[r2SCAN meta-GGA] KCuSe (space group P-6m2): calculated E_g = 0.5 eV
[r2SCAN meta-GGA] Sc3Ti2Ir3 (space group P6_3/mcm): maximum local magnetic moment = 0.07 μ_B, saturation magnetization = 0.06 T, magnitude of the spin polarisation P at the Fermi energy = 8 %, lowest energy among non-FM spin configurations, referenced to FM = 5 meV per magnetic atom
[r2SCAN meta-GGA] Li4CuCl5 (space group P2/m): theoretical density = 2.57 g/cm^3, crystal binding energy relative to isolated atoms = 3.42 eV per atom
[r2SCAN meta-GGA] TaNiPt (space group I4mm): theoretical density = 16.48 g/cm^3, energy above the convex hull of competing phases = 3 meV/atom, crystal binding energy relative to isolated atoms = 6.68 eV per atom, total density of states (TDOS) at E_F = 0.41 per eV per atom
[r2SCAN+rVV10] Sr(OH)2·H2O (space group Imm2): theoretical density = 3.23 g/cm^3
[r2SCAN+U] Na3Mn2Cl5F2 (space group C2/m): net magnetic moment μ = 0.0 μ_B/atom
[r2SCAN meta-GGA] Nb4N3H2 (space group P-3m1): net magnetic moment μ = 0.0 μ_B/atom
[r2SCAN meta-GGA] spinel Co2FeS4: average volume per atom = 15 A^3/atom
[r2SCAN+U fit to orders, mean field] VClF2 (space group Cc), transition: Curie: T_C^MFA (total-energy mapping) = 83 K
[r2SCAN+U] Ac2MnPdO6 (space group R-3): E_form = -2.6 eV per atom
[r2SCAN+rVV10] SrLuAuTe3 (space group Cmcm): average volume per atom = 29 A^3/atom
[r2SCAN+rVV10] K4Cu3Cl8 (space group Cmmm): average volume per atom = 27 A^3/atom
[r2SCAN+rVV10] Li2GeTeO6 (space group R3): E_form = -1.8 eV per atom
[r2SCAN+U] Ar2BiMoF6 (space group Fm-3m) (remark: the magnetic order is undecided): maximum local magnetic moment = 1.80 μ_B, saturation magnetization = 0.00 T, lowest energy among non-FM spin configurations, referenced to FM = 0.0 meV per magnetic atom
[HSE06 hybrid DFT] BiCdO2Br (space group Cmcm): calculated E_g = 2.9 eV; vs measured: BiCdO2Br (alloy, I4/mmm): band gap 2.76 eV (nanostructure, diffuse reflectance)
[r2SCAN+D4] bismuth(III) chloride (space group P2_1/m): E_form = -1.2 eV per atom; vs measured: BiCl3 (phase not stated): formation enthalpy -379 kJ/mol (298 K)
[r2SCAN meta-GGA] Nd3Pt3Bi4 (space group I-43d): E_form = -1.0 eV per atom
[r2SCAN+rVV10] U3ScSb5 (space group P6_3/mcm): average volume per atom = 26 A^3/atom; vs measured: volume 25.30 Å³/atom (293 K, diffraction)
[DFT (PBE)] YBe4AlO7 (space group F-43m): net magnetic moment μ = 0.0 μ_B/atom
[DFT (PBE)] LaYFe4 (space group F-43m): theoretical density = 7.43 g/cm^3, energy above the convex hull of competing phases = 80 meV/atom, crystal binding energy relative to isolated atoms = 4.65 eV per atom, total density of states (TDOS) at E_F = 1.08 per eV per atom
[r2SCAN meta-GGA] BaMnFeOSe2 (space group P21/m): net magnetic moment μ = 0.0 μ_B/atom
[r2SCAN meta-GGA] LiRh6SiP3 (space group P-6m2): average volume per atom = 14 A^3/atom
[r2SCAN meta-GGA] barium beryllium fluoride (space group I4_1/a): theoretical density = 4.40 g/cm^3, energy above the convex hull of competing phases = 36 meV/atom, crystal binding energy relative to isolated atoms = 5.46 eV per atom
[r2SCAN+U] nickel(II) niobate (space group P4_2/mnm): theoretical density = 5.55 g/cm^3, energy above the convex hull of competing phases = 30 meV/atom